Computed values

MoW2S5Se, atomically thin sheet, uniaxial Δa/a0 = -1%, with a the shortest lattice vector; HSE06@PBE; calculated energy gap 2.35 eV
cubic CsPbBr3 (space group Pm-3m), +2.4% uniaxial strain along [110], other dimensions held; HSE06@PBE; calculated energy gap 2.41 eV
monoclinic BiNa6SbO8 (space group P2, No. 3); HSE06@PBE; calculated energy gap 2.92 eV
rhombohedral AlGaNa6F12 (space group R-3m, No. 166); DFT (PBEsol); calculated energy gap 5.65 eV
cubic BiAlSr2O6 (space group Fm-3m, No. 225); AM05 (remark: doubtful: the gap is so narrow that the bands may be crossed or inverted); calculated energy gap 0.06 eV
3R-WS2 (space group R3m), -1.2% biaxial strain in the (0001) plane; HSE06@PBE; calculated energy gap 1.38 eV; vs lab value: unstrained WS2 (3R, R3m): optical gap 2.07 eV
hexagonal niobium phosphide (space group P-6m2, No. 187); optB88-vdW; calculated energy gap 0.00 eV; vs lab value: NbP (non-centrosymmetric tetragonal, I41md): band gap 0 eV (metallic, no gap)
triclinic ordered Al0.25Ga0.75As (space group P1, No. 1), Cm ordering, 42% unlike pairs; DFT (LDA); calculated energy gap 0.64 eV; vs lab value: Al0.25Ga0.75As (alloy, F-43m): band gap 1.81 eV (film, 300 K, direct, reflectivity)
In2Si2O7 (space group C2/m); PBEsol0; calculated energy gap 5.13 eV
tetragonal HfAl2SrO6 (space group P4/mmm, No. 123); DFT (PBEsol); calculated energy gap 2.12 eV
orthorhombic PbSrAsBr (space group Pmm2, No. 25), P = 1.5 GPa; HSE06@PBE; calculated energy gap 0.81 eV
trigonal Zn3Cd3S5Te (space group P3m1, No. 156); hybrid DFT (HSE06); calculated energy gap 0.45 eV
CsLaCl4 (space group R-3m); HSE06@PBE (remark: doubtful: the k-points may have missed a band edge, or a crossing of bands); calculated energy gap 7.90 eV
trigonal Ga4TeSe2S (space group P3m1, No. 156), -1.2% equibiaxial strain in (0001); HSE06@PBE; calculated energy gap 1.25 eV
rhombohedral scandium aluminate (space group R32, No. 155); mBJ; calculated energy gap 5.75 eV
wurtzite zinc sulfide, +1% equibiaxial strain in (0001); GLLB-SC; calculated energy gap 3.51 eV; vs lab value: unstrained ZnS (2H, P63mc): band gap 3.91 eV (2 K, gap at Gamma)
tungsten ditelluride, atomically thin sheet; WC; calculated energy gap 0.00 eV
rhombohedral CdHgSeTe (space group R3m, No. 160); PBE0; calculated energy gap 0.89 eV
ordered Sn0.5Ge0.5O, atomically thin sheet, +2.4% uniaxial strain along the shortest lattice vector, other dimensions fixed; WC; calculated energy gap 2.81 eV
FePtB2 (space group Imma); DFT (PBE); calculated energy gap 0.00 eV
cubic SnFe3 (space group Pm-3m, No. 221); DFT (PBEsol); calculated energy gap 0.00 eV
trigonal SnSi2C3 (space group P3m1, No. 156); DFT (PBE); calculated energy gap 0.76 eV
Pt5Al3 (space group Pbam), -2.4% biaxial strain in the (001) plane; DFT (PBEsol); calculated energy gap 0.00 eV
orthorhombic VTiO4 (space group Pmn21, No. 31); DFT (PBEsol); calculated energy gap 0.00 eV